1. LaKSiS4 (No. 11), -1.2% biaxial strain in the (001) plane: HSE06@PBE calculated energy band gap 3.70 eV
2. AlYN2 (No. 123): LDA calculated energy band gap 0.50 eV
3. Y2CaSe4 (Fd-3m): HSE06 calculated energy band gap 3.11 eV
4. PbTaS2 (No. 194): PBE calculated energy band gap 0.00 eV; vs measured: band gap = 0 eV (a metal, no gap)
5. SnC2O6 (No. 21): PBEsol calculated energy band gap 2.33 eV
6. KCu3S2 (C2/m): PBEsol calculated energy band gap 0.46 eV; vs measured: band gap = 1.46 eV (powder, UV-vis absorption)
7. SnZrS4 (No. 115), on the lattice of ZrSnSe4: LAK calculated energy band gap 0.00 eV
8. BiRu2AsO6 (R3), +1% biaxial strain in the (0001) plane, other dimensions held: PBE calculated energy band gap 0.00 eV
9. InAlSb2 (R3m): r2SCAN calculated energy band gap 0.66 eV
10. Mg4CuAs3 (No. 187), at 6 GPa: PBEsol calculated energy band gap 0.00 eV
11. ZnMgO2 (No. 156), +2.4% uniaxial strain along [0001]: GW (G₀W₀@PBE) calculated energy band gap 3.33 eV; vs measured: Mg0.5Zn0.5O (alloy): band gap = 4.5 eV (film, metastable solid solution)
12. In2SeS (P-6m2): GW (G₀W₀@PBE) calculated energy band gap 1.03 eV
13. Zr2PbBaO6 (No. 25), -3% biaxial strain in the (010) plane: optB88-vdW calculated energy band gap 3.40 eV
14. AlAgSSe (No. 160), -1.5% biaxial strain in the (0001) plane: HSEsol calculated energy band gap 0.52 eV
15. Al2BiLaO6 (No. 121), -1.5% biaxial strain in the (001) plane: PBE calculated energy band gap 2.54 eV
16. SnMgSi2O7 (No. 5), +1.12% shear strain between [001] and [010]: HSE06@PBE calculated energy band gap 5.09 eV
17. ScSbSe2Te, two-dimensional structure: HSE06 calculated energy band gap 1.62 eV
18. Al3YLa2O9 (No. 123): PBE0+D3(BJ) calculated energy band gap 5.39 eV
19. InGaN2 (P-4m2): HSE06@PBE calculated energy band gap 1.14 eV; vs measured: In0.5Ga0.5N (alloy, wurtzite, P63mc): band gap = 1.75 eV (film, 295 K, optical absorption)
20. Li4GeCO6 (C2), at 16 GPa: HSE06@PBE calculated energy band gap 6.57 eV
21. AlGa3N4 (No. 8), +1.2% uniaxial strain along [001]: HSE06@PBE calculated energy band gap 3.66 eV; vs measured: Al0.25Ga0.75N (alloy, amorphous): optical gap = 4.1 eV (film, from transmission cutoff near 300 nm, UV-visible transmission)
22. GeSiO4 (No. 14): HSE06@PBE calculated energy band gap 4.96 eV
23. InScO3 (No. 194): PBEsol calculated energy band gap 2.02 eV
24. AuAsF4 (No. 65): rev-vdW-DF2 calculated energy band gap 0.50 eV